Computed values

Task: estimate the SCAN result for the (001) surface of SrH4N2 (I41/amd, #141) (film 13.6 angstroms in thickness).
Answer: calculated band gap 2.45 eV

Task: estimate the HSE12s result for Au3Ag2In (P-6m2, #187).
Answer: calculated band gap 0.00 eV

Q: What does optB88-vdW give for the (110) surface of Pt2Ag3 (P42/m, #84) (film 8.9 angstroms in thickness)?
A: The calculated band gap is 0.00 eV.

Q: What does HISS give for the (11-20) surface of InAl4AsSb4 (R3m, #160) (film 6.5 angstroms in thickness)?
A: The calculated band gap is 0.87 eV.

Task: estimate the hybrid DFT (HSE06) result for La3Pd4Ga4 (Immm, #71).
Answer: calculated band gap 0.00 eV

As measured, Sr2YTaO6 (P21/c) has a band gap of 4.7 eV (powder, diffuse reflectance).
Q: What does DFT (LDA) give for double perovskite Sr2YTaO6?
A: The calculated band gap is 3.77 eV.

Q: What does TM give for a (10-10) film of YNb2B6 (about 14 Å thick ({11-20} on the underlying hexagonal axes))?
A: The calculated band gap is 0.00 eV.

Task: estimate the HISS+SOC result for the (11-20) surface of BaPtZnIn (R3m) (4.5 Å film).
Answer: calculated band gap 0.00 eV

Q: What does DFT (r2SCAN) give for the (101) surface of Ta4IrCo (P4/mcc, #124) (film 9.8 angstroms in thickness)?
A: The calculated band gap is 0.00 eV.

Task: estimate the r2SCAN-L result for Sn6Se3S2 (C2/m, #12).
Answer: calculated band gap 0.00 eV

When bulk YInO3 (P63cm) is measured, the band gap is 3.8 eV (powder, diffuse reflectance edge).
Task: estimate the hybrid DFT (HSE06) result for the (100) surface of YInO3 (Pnma, #62) (film 5.8 angstroms in thickness).
Answer: calculated band gap 3.35 eV

Task: estimate the DFT (LDA) result for TiGeO4 (Cmmm, #65).
Answer: calculated band gap 1.19 eV